Calculated properties

* HfMoN₂ in P6̄m2: GGA-PBE cell length a 3.005 Å, cell parameter along the c axis 5.561 Å
* Cu2GaAlO4 in C2/m, Sn substituting for Al, under +2.4% of biaxial strain in the (10-10) plane, 1 in 4: GGA-PBEsol cell length a 5.121 Å, unit-cell parameter b 2.979 Å, cell parameter along the c axis 11.62 Å, mean dopant–neighbour distance over the 6 closest atoms 2.100 Å, change in average atomic volume 3.240 %
* ReO3-type WO₃: LDA cell length a 3.791 Å; vs experiment: a = 3.772 Å (powder)
* Mg₃Zn₃S₅Se in P3m1: GGA-PBE cell length a 3.972 Å, cell parameter along the c axis 19.47 Å
* beta-Si₃N₄ in P6₃/m, C(N) defect (site 2 of 2), 6.25% C-doped: r²SCAN cell length a 7.665 Å, cell parameter along the c axis 2.901 Å, mean dopant–neighbour distance over the 3 closest atoms 1.814 Å, change in average atomic volume 1.454 %
* TaNbAsP in Imm2, Si(As) defect, sublattice concentration 1/9: r²SCAN cell length a 3.365 Å, unit-cell parameter b 3.416 Å, cell parameter along the c axis 11.56 Å, mean dopant–neighbour distance over the 6 closest atoms 2.591 Å, change in average atomic volume -0.189 %
* rutile-type SiO₂: GGA-PBEsol cell length a 4.194 Å, cell parameter along the c axis 2.683 Å, volumetric mass density 4.228 g cm⁻³, nearest-neighbor distance averaged over all atoms 1.768 Å, average bond length from Si to its 6 closest atoms 1.783 Å; vs experiment: a = 4.18 Å (stishovite, 296 K, X-ray diffraction), density = 4.28 g/cm³ (stishovite, calculated from X-ray cell)
* WMoSeSTe₂ in P3m1, As(Se) defect, sublattice concentration 1/4: rev-vdW-DF2 cell length a 3.399 Å, cell parameter along the c axis 13.04 Å, mean dopant–neighbour distance over the 3 closest atoms 2.533 Å, change in average atomic volume -1.131 %